First-principles data

Within DFT-LDA, Zr2HfGeO8 in I-4, tetragonal is found to have a volume of 10 Å^3/atom.

ordered Sc0.5Al0.5N in R3m, rhombohedral (4 GPa) was studied in r2SCAN meta-GGA, where its volumetric strain equals -2.232 %.

In3RhGa2 intermetallic in Immm, orthorhombic was studied in MS-PBEl, where its formation enthalpy equals -0.2 eV/atom.

β-beryllium oxide (+1% biaxial strain parallel to (110)) was studied in r²SCAN+rVV10, where its elastic strain energy equals 1.754 meV/atom and its half-trace of the in-plane stress tensor (compression negative) equals 4.836 GPa.

Within PET-OMat-S (machine-learned potential), TiWCu2Ge4 in P4mm is found to have a G_Hill of 52.90 GPa, an E_VRH of 139.5 GPa, an elastic stiffness constant C11 of 172.7 GPa, an elastic stiffness constant C12 of 125.4 GPa, an elastic stiffness constant C13 of 95.50 GPa and an elastic stiffness constant C33 of 176.4 GPa.

Within PET-MAD-S 1.6 (machine-learned potential), ordered In0.4Ga0.2Al0.4P in R3m, rhombohedral is found to have a G_Hill of 39.03 GPa, an E_VRH of 99.31 GPa, an elastic stiffness constant C11 of 130.7 GPa, an elastic stiffness constant C12 of 46.31 GPa, an elastic stiffness constant C13 of 38.37 GPa and an elastic stiffness constant C33 of 146.8 GPa.

CaPbF6 in R-3 was studied in DFT (PBEsol) (remark: doubtful: it relaxed to a cell whose proportions differ from the given one's by over 8%), where its hole eff. mass (directional harmonic avg.) equals 7.758 mₑ, its G_Hill equals 10.96 GPa, its E_VRH equals 21.70 GPa, its elastic stiffness constant C11 equals 20.05 GPa and its elastic stiffness constant C12 equals -9.15 GPa.

Within DFT (PBEsol), CdAuSn intermetallic in F-43m, cubic is found to have a volume of 23 Å^3/atom.

ilmenite nickel titanate in R-3, rhombohedral (-0.5% uniaxial deformation along [0001]) was studied in B3LYP (remark: not the ground state), where its wavenumber of the lowest-lying optical phonon at the Brillouin zone centre (negative if imaginary) equals 184.0 cm^-1.

Within r2SCAN meta-GGA, ZrTa2Nb3 intermetallic in P4/mmm, tetragonal (remark: doubtful) is found to have a basal-plane ρe-ph at 300 K of 41.63 uOhm cm, a c-axis electron-phonon resistivity at 300 K of 83.85 uOhm cm, an electron-phonon interaction constant lambda of 1.849 and an electron mean free path (EMFP) at 300 K of 1.316 nm.

Within optB88-vdW, cubic potassium tantalate is found to have a calculated bandgap energy of 2.1 eV. Experimentally, KTaO3 (Pm-3m) has a band gap of 3.6 eV (powder, diffuse reflectance absorption spectroscopy).

Within DFT (PBEsol), LaTi2Ir2 intermetallic in I4/mmm, tetragonal is found to have a formation enthalpy of -0.7 eV/atom.

TiSi3C4 in P-4m2, tetragonal was studied in GW (G₀W₀@PBE), where its calculated bandgap energy equals 1.5 eV.

NaLi2TaO4 in C2/m was studied in DFT (PBEsol) (remark: doubtful: the cell and its end members may not have kept one structure), where its mixing enthalpy with respect to C2/m Li3TaO4 and C2/m Na3TaO4 equals 27.41 meV/atom.

Within r2SCAN meta-GGA, Pb3SnS4 in R-3m (-1.2% biaxial strain in the (0001) plane) is found to have a wavenumber of the lowest-lying optical phonon at the Brillouin zone centre (negative if imaginary) of -27.56 cm^-1.

SnHf3O8 in Immm was studied in MS-PBEl, where its calculated minimum direct band gap equals 3.056 eV.